DFT results

compound	symmetry	case	functional	remark	result	measured
ordered TiSi0.5Ge0.5	Cmmm	(010) face, 6.5 Å thick	vdW-DF-C09	-	D(E) averaged from about 0.2 eV below to about 0.2 eV above E_F 0.662 states/eV per atom	-
ordered Si1.5Ge0.5C	Imm2	-	DFT (r2SCAN)	-	D(E) averaged from about 0.2 eV below to about 0.2 eV above E_F 0.126 states/eV per atom	-
Si3C	R3m	-	DFT-LDA	-	D(E) averaged from about 0.2 eV below to about 0.2 eV above E_F 0.189 states/eV per atom; mean magnitude of the group velocity on the Fermi surface 6.450 10⁵ m/s	-
MoP2	C2/m	(100) face, 3.7 Å thick	DFT (PBE)	-	D(E) averaged from about 0.2 eV below to about 0.2 eV above E_F 0.655 states/eV per atom	-
AlNb2C MAX phase	-	(10-10) face, 10.7 Å thick	DFT (r2SCAN)	-	D(E) averaged from about 0.2 eV below to about 0.2 eV above E_F 0.529 states/eV per atom	-
Ti3CN2	I4/mmm	(001) face, 12.7 Å thick	r2SCAN+rVV10	-	D(E) averaged from about 0.2 eV below to about 0.2 eV above E_F 0.353 states/eV per atom	-
PtNi	C2/m	-	DFT (PBEsol)	-	D(E) averaged from about 0.2 eV below to about 0.2 eV above E_F 1.528 states/eV per atom; near-E_F spin polarization -62.96 %; maximum local spin moment 0.772 μ_B	Ni0.5Pt0.5 (alloy, Fm-3m): ordered moment = 0.28 μB (for Ni, magnetic diffuse neutron scattering)
Al	Fm-3m	(001) surface, 10.1 Å film	DFT-LDA	doubtful: the k-mesh, or the interpolation on it, may be too coarse	D(E) averaged from about 0.2 eV below to about 0.2 eV above E_F 0.445 states/eV per atom	-
TaNb	Cmme	(010) surface, 7.0 Å film	AM05	-	D(E) averaged from about 0.2 eV below to about 0.2 eV above E_F 1.381 states/eV per atom	-
PdSe2	Pa-3	(001) surface, 12.5 Å film	DFT (PBE)	-	D(E) averaged from about 0.2 eV below to about 0.2 eV above E_F 0.455 states/eV per atom	-
GaSb	I-4m2	(100) surface, 8.3 Å film	RPBE+D3	-	D(E) averaged from about 0.2 eV below to about 0.2 eV above E_F 0.377 states/eV per atom	-
B33 NiZr	-	(010) face, 19.7 Å thick	DFT-LDA	-	D(E) averaged from about 0.2 eV below to about 0.2 eV above E_F 0.839 states/eV per atom	-
fluorite-type CoSi2	Fm-3m	(111) face, 15.3 Å thick	DFT (PBE)	-	D(E) averaged from about 0.2 eV below to about 0.2 eV above E_F 0.457 states/eV per atom	-
Ru2NbTi	P4/mmm	(110) face, 8.6 Å thick	RPBE	-	D(E) averaged from about 0.2 eV below to about 0.2 eV above E_F 0.702 states/eV per atom	-
InHf2C MAX phase	-	(10-10) face, 5.8 Å thick	DFT (PBE)	-	D(E) averaged from about 0.2 eV below to about 0.2 eV above E_F 0.824 states/eV per atom	-
SnPd	-	(010)-oriented film, thickness ≈ 8 Å	DFT-LDA	-	D(E) averaged from about 0.2 eV below to about 0.2 eV above E_F 0.452 states/eV per atom	-
CuYAs2	P4/nmm	(100) face, 7.7 Å thick	DFT-LDA	-	D(E) averaged from about 0.2 eV below to about 0.2 eV above E_F 0.250 states/eV per atom	-
CsCl-type RhMn	-	(110) face, 10.6 Å thick	DFT (PBEsol)	-	D(E) averaged from about 0.2 eV below to about 0.2 eV above E_F 1.085 states/eV per atom; near-E_F spin polarization 44.74 %; maximum local spin moment 3.635 μ_B	-
GeSi2C2Sn	P3m1	-	DFT (PBEsol)	-	D(E) averaged from about 0.2 eV below to about 0.2 eV above E_F 0.170 states/eV per atom	-
L12 Cu3Pd	-	(111) face, 4.2 Å thick	DFT (PBE)	doubtful	D(E) averaged from about 0.2 eV below to about 0.2 eV above E_F 0.434 states/eV per atom	-
TiTaS2Te2	C2/m	sheet, 1 layer	PBE+D3(BJ)	-	D(E) averaged from about 0.2 eV below to about 0.2 eV above E_F 0.597 states/eV per atom	-
Cu2Ag	P-3m1	(10-10) face, 7.0 Å thick	DFT-LDA	doubtful: the k-mesh, or the interpolation on it, may be too coarse	D(E) averaged from about 0.2 eV below to about 0.2 eV above E_F 0.279 states/eV per atom	-
Al3NiPt	P3m1	(11-20) face, 8.3 Å thick	DFT-LDA	-	D(E) averaged from about 0.2 eV below to about 0.2 eV above E_F 0.346 states/eV per atom	-
Al2RuN3	Pmmn	(010) face, 4.2 Å thick	DFT-LDA	-	D(E) averaged from about 0.2 eV below to about 0.2 eV above E_F 0.393 states/eV per atom	-